Simulation summary

DFT-PBEsol gives K3Na2Cl5 in Immm (+0.5% uniaxial strain along [010]) a volume per atom of 26.9 Å³/atom.
SevenNet-l3i5 (machine-learned potential) gives MgCd₃O₄ in Pm a volume per atom of 15.8 Å³/atom.
PET-OMat-S (machine-learned potential) predicts that InGaAlP₃ in Cm (+0.75% (100) biaxial strain) has a volume per atom of 22.8 Å³/atom.
DFT-PBEsol predicts that Zr₂TaNbN₄ in P6̄m2 (+0.75% (112̄0) biaxial strain) has a volume per atom of 11.2 Å³/atom.
revPBE+D3 gives BiSbSe₂Te in R3m (+0.75% (0001) biaxial strain) a volume per atom of 29.7 Å³/atom.
DFT-r2SCAN predicts that CaB2SnO6 in R-3 has a volume per atom of 11.1 Å³/atom. In experiments on it, the volume is 10.96 Å³/atom (diffraction).
DFT-PBEsol predicts that ZrMo₅N₆ in C2/m (-0.8% (001) biaxial strain) has a volume per atom of 10.0 Å³/atom.
DFT-r2SCAN gives AuAg₂PdIn in R3m a volume per atom of 17.9 Å³/atom.
r²SCAN+rVV10 predicts that Ge₂Au₂Te₅ in P3̄m1 has a volume per atom of 25.2 Å³/atom.
DFT-r2SCAN gives CuFCl in F4̄3m a volume per atom of 14.3 Å³/atom.
DFT-PBE gives Sc₂In in P6₃/mmc (+0.5% (112̄0) biaxial strain) a volume per atom of 23.4 Å³/atom.
DFT-r2SCAN gives Ti₄C₃N in Pm3̄m a volume per atom of 9.9 Å³/atom.